crystal; symmetry; system; functional; remark; result; measured
LaAsI6; R3; -; PET-OMat-S+D3(BJ) (machine-learned potential); -; volume 41.1 Å³ per atom; -
GeIn2Te4; -; neutral Te antisite on the In site in a sheet, 28 atoms per supercell; PBEsol; doubtful; work function 4.75 eV; -
PtSn4; Ccce; substitutional Pd on the Pt site, 25% Pd substitution; PBEsol; -; density of states within about 0.4 eV of the Fermi level 0.391 states/eV per atom; -
ZrPtGe; F-43m; (110)-oriented surface, 10.8-Å-thick slab; PBEsol; -; electron affinity 3.92 eV; -
SnPtS2Te2; P2/m; -; rev-vdW-DF2; -; energy of formation -0.36 eV per atom; -
Ti4CN3; R-3m; (11-20) surface, 7.5 Å film; r²SCAN; -; calculated band gap 0.00 eV; -
KInS2; R-3m; (11-20)-oriented surface, 7.8-Å-thick slab; r2SCAN+rVV10; doubtful: it includes the strain energy of another functional's geometry; surface energy 0.40 J/m²; -
GaAl2N3; P3m1; neutral N vacancy (site 4 of 6), 48-atom cell; B3LYP; doubtful; "calculated widest gap near the Fermi level 2.822 eV; net spin moment of the cell 0.500 μB; largest spin moment on one atom 0.040 μB"; GaAl2N3 (alloy, P63mc): band gap 4.87 eV (film, optical transmittance and reflectance)
GeSc2Te4; I-4m2; substitutional Al on the Ge site, on 1 of 5 sublattice sites; PBEsol; -; "lattice constant a 5.812 Å; lattice constant c 11.52 Å; mean distance from the doped site to its 6 nearest neighbours 2.848 Å; change in volume per atom -0.460 %"; -
ordered Sn0.2Si0.3Ge0.5; C2; -; PBEsol; -; "lattice constant a 12.82 Å; lattice constant b 5.764 Å; lattice constant c 9.071 Å"; -
ordered Hf0.25Ti0.75; P63/mmc; (0001)-oriented surface, 9.3-Å-thick slab; r²SCAN; -; density of states within about 0.2 eV of the Fermi level 1.447 states/eV per atom; -
Co2NiAl3; P-3m1; -; PET-OMat-S (machine-learned potential); -; volume 11.8 Å³ per atom; -
ScGa3O6; R3; -; PBE; -; volume 10.5 Å³ per atom; -
Li2InGa2As; P3m1; substitutional Ge on the Ga site (next to 1 As, 3 In and 3 Li), on 1 of 12 sublattice sites; revPBE; -; density of states within about 0.4 eV of the Fermi level 0.273 states/eV per atom; -
PrFe2GaSb; I4mm; (100) surface, 6.1 Å film; LDA; doubtful; work function 4.01 eV; -
rock-salt YS; Fm-3m; (001)-oriented surface, 11.1-Å-thick slab; PET-MAD-S 1.6 (machine-learned potential); -; surface energy 0.60 J/m²; -
Ti2Ni2GeSi; P21/m; -; MACE-MPA-0 (machine-learned potential); -; "shear modulus (Hill average) 79.53 GPa; Young's modulus (Hill average) 204.9 GPa; Poisson's ratio (Hill average) 0.288; longitudinal speed of sound in a polycrystal 6.489 km/s; transverse speed of sound in a polycrystal 3.540 km/s; elastic Debye temperature 491.4 K"; -
In3GaSe4; P21/m; sheet, 2 layers; HSE06@PBE; -; calculated band gap 1.75 eV; -
NiBr2; R-3m; -; r2SCAN+rVV10; -; largest spin moment on one atom 1.536 μB; ordered moment 2 μB (CdCl2 type, for Ni)
WMoTe4; P21/m; -; rVV10; -; density of states within about 0.4 eV of the Fermi level 0.327 states/eV per atom; -
Co2Cu; P2/m; (001) surface, 18.2 Å film; PBEsol; -; surface energy 1.99 J/m²; -
antifluorite Li2S; -; -; PBE; -; volume 15.5 Å³ per atom; volume 15.62 Å³/atom (diffraction)
Ag6AlSn; Pmm2; substitutional Cu on the Ag site (site 4 of 4), on 1 of 24 sublattice sites; PBE; -; "lattice constant a 4.732 Å; lattice constant b 5.995 Å; lattice constant c 5.107 Å; mean distance from the doped site to its 12 nearest neighbours 2.894 Å; change in volume per atom -0.985 %"; -
ordered In0.5Al0.5P; Cm; -; PBEsol; -; volume 22.7 Å³ per atom; -